Computed values

Ga₃AlN₂As₂ (space group Pm, monoclinic) by LAK → computed band gap 0.00 eV
Cd₈Pb (space group I4/mmm, tetragonal) by SOGGA → computed band gap 0.00 eV
CdMoN₂ (space group P6₃mc, hexagonal), -1.5% uniaxial strain along [0001], other dimensions held by HSE06 → computed band gap 0.00 eV
Sc₂PSe (space group Pmmn, orthorhombic), +1.5% biaxial strain in the (001) plane by HSE06 → computed band gap 0.00 eV
TiCu₄ (space group I4/m, tetragonal) by mBEEF → computed band gap 0.00 eV
BaPtO₃ (space group Cmcm, orthorhombic) by r²SCANh → computed band gap 2.04 eV
Cs₂MnF₂Cl₄ (space group I4/mmm, tetragonal) by DD-RSH-CAM → computed band gap 2.93 eV
ZrTe5 (space group Cmcm), +1.5% uniaxial strain along [001], other dimensions held by revPBE0 → computed band gap 0.55 eV [observed: unstrained ZrTe5 (orthorhombic Cmcm): band gap 0.01 eV (single crystal, 2 K, magneto-optical transmission)]